Computed values

DFT (LDA) gives Fe5Co3Pt2 [P4/mmm] an enthalpy of formation of -0.01 eV/atom.
optB88-vdW predicts that Ga5AlAs5Sb [P3m1] has an enthalpy of formation of -0.32 eV/atom.
DFT-PBEsol predicts that Na2NiCl4 [I4_1/amd] has an enthalpy of formation of -1.20 eV/atom.
DFT-PBEsol gives HfWTi2Si4 [Pm] an enthalpy of formation of -0.64 eV/atom.
DFT-r2SCAN predicts that hexagonal La2O3 has an enthalpy of formation of -3.69 eV/atom. Experimentally, La2O3 (P-3m1) has a formation enthalpy of -1792 kJ/mol (powder, 298.15 K, assessed combustion and solution calorimetry).
DFT-r2SCAN predicts that CoNiGe4 [R-3m] has an enthalpy of formation of -0.10 eV/atom.
DFT-PBEsol gives BaIn2Al2 [Imm2] an enthalpy of formation of -0.30 eV/atom.
rev-vdW-DF2 predicts that a two-dimensional crystal of Zr3SSe2Te3 has an enthalpy of formation of -1.16 eV/atom.
PET-OMat-S (machine-learned potential) gives BaCu2S3 [Cmcm] an enthalpy of formation of -0.78 eV/atom.
DFT-r2SCAN predicts that Zr3Si3N8 [Imm2] (remark: doubtful: it includes the strain energy of another functional's geometry) has an enthalpy of formation of -1.18 eV/atom.
rVV10 gives CdI2 [R-3m] an enthalpy of formation of -0.91 eV/atom. When CdI2 (phase not stated) is measured, the formation enthalpy is -48.8 kcal/mol (298 K).
MACE-MPA-0+D3(BJ) (machine-learned potential) predicts that ordered SnS1.8Se0.2 [P3m1] has an enthalpy of formation of -0.54 eV/atom.
DFT-PBE gives BiTaO4 [I4_1/amd] (remark: doubtful: it includes the strain energy of another functional's geometry) an enthalpy of formation of -2.12 eV/atom.
PET-OMAD-S (machine-learned potential) gives Pb2Cd4Se3Te3 [P3m1] an enthalpy of formation of -0.35 eV/atom.
PET-OMat-S (machine-learned potential) predicts that TaC [P-62m] has an enthalpy of formation of -0.20 eV/atom. Measurements on TaC (Fm-3m) find a formation enthalpy of -143.6 kJ/mol, or -0.7442 eV/atom (298 K).
DFT-r2SCAN gives TiNbO4 [Cmmm] (remark: doubtful: it includes the strain energy of another functional's geometry) an enthalpy of formation of -3.09 eV/atom.